Calculated properties

- rhombohedral KMg4P3 (potassium magnesium phosphide) [R-3m]: r2SCAN+rVV10 mean atomic volume 23 Å3/atom
- tetragonal CrPt5As (chromium platinum arsenide) [P4/mmm]: DFT-PBE mean atomic volume 16 Å3/atom
- hexagonal LiCo3Ge2 (lithium cobalt germanide) [P6/mmm]: DFT-r2SCAN mean atomic volume 14 Å3/atom
- orthorhombic Sr3In2As4 (strontium indium arsenide) [Pnnm]: r2SCAN+rVV10 mean atomic volume 29 Å3/atom
- tetragonal Ti-Al compound Ti5Al3 [I4/mmm]: DFT-r2SCAN mean atomic volume 16 Å3/atom
- tetragonal Ti2V2O9 (titanium vanadium oxide) [I4/m]: DFT-r2SCAN mean atomic volume 20 Å3/atom
- RbAu2PS4 [I222]: DFT-r2SCAN mean atomic volume 26 Å3/atom
- monoclinic In2W3O12 (indium tungsten oxide) [P2/c]: DFT-r2SCAN mean atomic volume 12 Å3/atom [measured: In2W3O12 (Pbcn): volume 18.38 Å³/atom (diffraction)]
- hexagonal LuNiP (lutetium nickel phosphide) [P6_3/mmc]: DFT-r2SCAN mean atomic volume 16 Å3/atom
- Li6SiS4I2 [Cc]: DFT-r2SCAN mean atomic volume 22 Å3/atom
- orthorhombic Eu1 O4 S1 [Cmcm]: DFT-PBE mean atomic volume 16 Å3/atom
- MnCoB [Pmma]: DFT-r2SCAN mean atomic volume 9 Å3/atom
- Os2VGa [Fm-3m]: DFT-r2SCAN mean atomic volume 14 Å3/atom
- K3Np4O12 [P4mm]: DFT-r2SCAN mean atomic volume 16 Å3/atom
- MnTi2GeO6 [R3]: r2SCAN+U mean atomic volume 12 Å3/atom
- monoclinic NiZrTiS4 (nickel zirconium titanium sulfide) [Cm]: r2SCAN+rVV10 mean atomic volume 18 Å3/atom
- rhombohedral CsYTe2 (cesium yttrium telluride) [R-3m]: DFT-r2SCAN mean atomic volume 40 Å3/atom
- monoclinic Co1 O5 P1 V1 [C2/c]: DFT-r2SCAN mean atomic volume 11 Å3/atom
- trigonal Ba2IrVS6 (barium iridium vanadium sulfide) [P-3m1]: r2SCAN+rVV10 mean atomic volume 22 Å3/atom
- BaAgTeCl [P4/nmm]: r2SCAN+rVV10 mean atomic volume 29 Å3/atom
- Ta2CN2 [R-3m]: r2SCAN+rVV10 mean atomic volume 13 Å3/atom
- trigonal Bi2 Ge2 Te5 [P3m1]: vdW-DF-cx mean atomic volume 30 Å3/atom
- rhombohedral Li1 O6 Sb1 Sr3 [R-3c]: DFT-r2SCAN mean atomic volume 14 Å3/atom
- tetragonal SrTa2O6 (strontium tantalum oxide) [P4/mmm]: r2SCAN+U mean atomic volume 14 Å3/atom [measured: SrTa2O6 (Pnma): volume 13.12 Å³/atom (diffraction)]